Simulation summary

[SCAN] wurtzite GaN in P63mc, no. 186, -2% biaxial strain parallel to (0001): average volume per atom = 11.1 A^3/atom [experimental value: unstrained GaN (P63mc): volume = 11.52 Å³/atom (diffraction)]
[DFT (r2SCAN)] 3C-SiC, +0.5% biaxial strain parallel to (001) (remark: doubtful: the result may have an error that comes from the set-up or the analysis): conduction-band effective mass = 0.29 m_e [experimental value: unstrained SiC (zincblende, F-43m): electron mass = 0.31 m_e]
[hybrid DFT (HSE06)] c-Si: calculated minimum vertical band gap = 3.320 eV [experimental value: smallest direct gap = 3.4 eV (300 K)]
[GW (G₀W₀@PBE)] zincblende AlP, +2% biaxial strain parallel to (001): calculated electronic band gap = 2.10 eV [experimental value: unstrained AlP (cubic, F-43m): band gap = 2.42 eV]
[DFT-PBEsol] zincblende ZnS, under 3 GPa: calculated minimum vertical band gap = 2.244 eV [experimental value: ZnS (sphalerite, F-43m) at ambient pressure: band gap = 3.6 eV]
[DFT-PBEsol] InBN2 in P-4m2: calculated minimum vertical band gap = 0.771 eV
[DFT-PBEsol] MgCu2-type LaAl2: bulk modulus = 72 GPa [experimental value: bulk modulus = 69 GPa]
[PBE0@PBE] zinc-blende GaAs in F-43m, -1.5% uniaxial strain along [110]: calculated minimum vertical band gap = 1.897 eV [experimental value: unstrained GaAs (F-43m): band gap = 1.43 eV (bulk)]